Computed values

CrIrSe in Cmcm by r²SCAN+D3(BJ) => volume 18 Å³ per atom
Ge₂TeSe₄S₂ in C2, -2% uniaxial strain along [010] by r²SCAN+rVV10 => lowest optical phonon at the zone centre (negative if imaginary) 64.17 cm⁻¹
half-Heusler MnCoTe, -1.5% uniaxial strain along [111] by DFT (LDA) => theoretical band gap 0.0 eV
Sc₂SbAsO₆ in R3m by r²SCAN+D3(BJ) => mean electron mass 0.77 electron masses
Mg₄Sc₄ZnAg in Cmmm by DFT-PBEsol (remark: doubtful: it relaxed to a cell whose proportions differ from the given one's by over 8%; without LO-TO splitting) => top optical phonon 250 cm⁻¹
Cd₂Zn₂SSe₃ in P3m1 by PET-OMAD-S (machine-learned potential) => energy of formation -0.6 eV per atom
LaTi₂Zn in P4/mmm, on the lattice of LaSc2Zn by DFT-r2SCAN => mean distance to the nearest neighbour 2.964 Å, mean distance from the Ti site to its 13 nearest neighbours 3.280 Å
SnSe₂ in Fdd2 by DFT-r2SCAN => theoretical band gap 1.8 eV [observed: SnSe2 (P-3m1): band gap 1.23 eV (piezoreflectance and absorption)]
Mg2SiO4 in P-3m1 by DFT-HSE06 => theoretical smallest direct gap 6.684 eV [observed: Mg2SiO4 (forsterite, Pnma): band gap 8.8 eV (298 K, approximate value)]
ZrRhP in F4̄3m by RPA@r²SCAN => energy of formation -1.1 eV per atom
RbZnAlBr6 in P312 by r²SCAN+D3(BJ)+SOC (remark: doubtful) => hole mass (harmonic mean over directions) 1.968 m_e
CaPN in P2₁/m by PET-OMAD-S (machine-learned potential) (remark: without LO-TO splitting) => top optical phonon 960 cm⁻¹
Ti₂S in P6₃/mmc by optB86b-vdW => theoretical band gap 0.0 eV [observed: Ti2S (Pnnm): band gap 0 eV (metallic, no gap)]
PbCu2SiSe2Te2 in C2 by vdW-DF3-opt2 => theoretical smallest direct gap 0.758 eV
IrNiCuAl₃ in P4mm by DFT-r2SCAN => resistivity from phonons at 300 K (in the basal plane) 8.330 μΩ cm, resistivity from phonons at 300 K (along c) 14.80 μΩ cm, electron-phonon coupling constant λ 0.175, electrons' mean free path at 300 K 22.70 nm
Te in P3121 by DFT-PBEsol (remark: without LO-TO splitting) => top optical phonon 126 cm⁻¹ [observed: highest zone-centre phonon 141.2 cm⁻¹ (powder, Raman)]
Au₃NbSe₂Te₂ in Cmm2, on the lattice of Ag3NbSe2Te2 by DFT-HSE06 => theoretical smallest direct gap 1.957 eV
SrRhGa in P4/nmm, -1.5% biaxial strain in the (001) plane by r²SCAN+SOC => density of states within about 0.2 eV of the Fermi level 0.285 states/eV per atom, energy relative to the unstrained cell 4.451 meV/atom, mean in-plane stress, positive in tension -1.867 GPa
MgZnO₂ in P4/nmm, +3% uniaxial strain along [100] by DFT-r2SCAN => volume 10 Å³ per atom
Ga₂Al₂PSb₃ in Amm2 by DFT (LDA) => volume 26 Å³ per atom
MnTiF₆ in Fm3̄m, +2% uniaxial strain along [111] by DFT-r2SCAN (remark: doubtful: two programs disagree under PBEsol) => lowest optical phonon at the zone centre (negative if imaginary) -36.80 cm⁻¹
rock-salt AlN, at 20 GPa by r²SCANh => theoretical smallest direct gap 8.402 eV [observed: AlN (F-43m): smallest direct gap 5.93 eV (film, spectroscopic ellipsometry)]
TiV₂N in P4/nmm by MN12-L => density of states within about 0.2 eV of the Fermi level 0.735 states/eV per atom
BaYF₅ in P4/mmm, -2.25% biaxial strain in the (001) plane by DFT-PBEsol => volume 13 Å³ per atom